DFT results

Crystal	Symmetry	Case	Functional	Remark	Result	lab value
PtPdSn8	C222	-	DFT-LDA	-	electronic DOS in a window of about ±0.2 eV centered on the Fermi energy 0.358 states/eV per atom	-
GaAlP2	R3m	(11-20) surface, 7.8 Å film	LAK	-	ionisation energy 6.01 eV	-
Li2ZrTeO6	R3	-	DFT (PBEsol)	-	calculated largest eigenvalue gap in the neighborhood of the Fermi level 2.981 eV; calculated gap between the highest occupied and lowest unoccupied levels 2.981 eV	optical gap = 4.06 eV (at an unstated temperature)
ordered AgAl0.5In0.5W2O8	P2	-	DFT (PBEsol)	-	hole effective mass (harmonic mean over directions) 3.957 m_0; mixing enthalpy with respect to P2/c AgInW2O8 and P2/c AgAlW2O8 11.77 meV/atom	-
iron palladium	R-3m	Cr_Fe, 1 in 16	PET-OMat-S (machine-learned potential)	-	substitution energy E_sub 0.28 eV	-
Ag3Pd intermetallic	Pm-3m	-	DFT (PBEsol)	-	electronic DOS in a window of about ±0.4 eV centered on the Fermi energy 0.272 states/eV per atom; G_VRH 40.87 GPa; isotropic Young's modulus in the Voigt–Reuss–Hill (VRH) scheme 111.5 GPa; enthalpy of mixing ΔH_mix with respect to pure Fm-3m silver and Fm-3m palladium -47.25 meV/atom; ν_VRH 0.364; longitudinal wave velocity of the polycrystalline aggregate 4.147 km s⁻¹	-
tungsten molybdenum silicide W2MoSi6	Fmmm	-	DFT (PBEsol)	-	electronic DOS in a window of about ±0.2 eV centered on the Fermi energy 0.084 states/eV per atom	-
AlGa2BN4	Amm2	-	DFT (PBE)	-	hole effective mass (harmonic mean over directions) 0.427 m_0	-
indium gallium phosphide InGa2P3	P6_3mc	In_Ga^× (site 2 of 2), 36-atom cell, from the pure elements	r2SCAN+D4+SOC	doubtful: it includes the strain energy of another functional's geometry	E_f 0.22 eV	-
ordered Sn0.25Si0.25Ge0.5	R3m	Sb_Si (site 2 of 2), 1 in 8	DFT (PBEsol)	-	electronic DOS in a window of about ±0.4 eV centered on the Fermi energy 0.143 states/eV per atom	-
Pt2SSe2Te	Pm	N substituting for Se (site 1 of 2), 1 in 8	DFT (PBE)	-	electronic DOS in a window of about ±0.4 eV centered on the Fermi energy 0.302 states/eV per atom	-
ordered Zr0.5Ti1.5SO3	C2/m	-	DFT (PBEsol)	-	cell volume per atom 12.7 Å^3/atom	-
Ga5AlN6	P3m1	neutral N vacancy (site 4 of 6), 48-atom cell	DFT (PBEsol)	-	mean radial displacement of the defect's first coordination shell (positive outward) -0.071 Å; max. displacement of host atoms 0.099 Å	-
WMoN2	Imm2	-	SevenNet-l3i5 (machine-learned potential)	-	formation enthalpy -0.24 eV/atom	-
Al2PAs	R3m	(11-20) surface, 13.9 Å film	DFT (PBE)	-	average nearest-neighbor distance ⟨d_NN⟩ 2.390 Å; film thickness measured between the outermost atomic centers 12.56 Å; min. internuclear distance 2.331 Å	-
TaNbAsP	Imm2	-	PET-OMat-S (machine-learned potential)	-	formation enthalpy -0.76 eV/atom	-
In6Te3SeS2	-	two-dimensional (2D) nanosheet	DFT (PBE)	-	calculated band gap E_g 1.41 eV	-
RuOCl2	Immm	two-dimensional (2D) nanosheet, 2 layers	DFT-LDA	-	electronic DOS in a window of about ±0.2 eV centered on the Fermi energy 0.252 states/eV per atom	-
tin hafnium oxide SnHfO3	R-3	two-dimensional (2D) nanosheet, 1 layer	r2SCAN+rVV10	-	energy of cleavage 0.24 J m⁻²	-
AlGaPAs	I212121	-	r2SCAN+D3(BJ)	doubtful: it includes the strain energy of another functional's geometry	formation enthalpy -0.56 eV/atom	-
orthorhombic tridymite (silicon(IV) oxide)	C222_1	(110) surface, 13.1 Å film	DFT (PBE)	doubtful: it includes the strain energy of another functional's geometry	E_surf 1.73 J m⁻²	SiO2 (phase not stated): mean surface energy = 0.287 J/m²
Pt3Hg	Pm-3m	(111) surface, 6.9 Å film	optB88-vdW	doubtful	electronic DOS in a window of about ±0.2 eV centered on the Fermi energy 1.124 states/eV per atom	-
potassium tetrafluoroiodate(III)	Fmmm	Te_I, 1 in 4	AM05	doubtful	calculated largest eigenvalue gap in the neighborhood of the Fermi level 1.407 eV	-
cesium dichloroiodate	R-3m	-	r2SCAN meta-GGA	-	formation enthalpy -1.37 eV/atom	formation enthalpy = -511 kJ/mol (powder, reaction calorimetry with aqueous silver nitrate)